compound & symmetry & measured & theory & result \\
\hline
Ir1 Sb2 & P21/c, #14 & band gap = 0.98 eV (polycrystal, from high-temperature transport measurements) & GW (G₀W₀@r2SCAN) & theoretical minimum vertical gap between the valence and conduction bands 1.04 eV; quasiparticle renormalization factor Z at the VBM 0.78; quasiparticle residue at the bottom of the conduction band 0.77; theoretical SOC-corrected band gap 0.85 eV; theoretical min. direct gap (incl. SOC) 1.05 eV \\
Be1 Cd1 Se2 & P-4m2, #115 & - & r²SCAN & ΔE_hull 78 meV/atom; cohesion energy 3.26 eV per atom; mass density 5.16 g/cm³ \\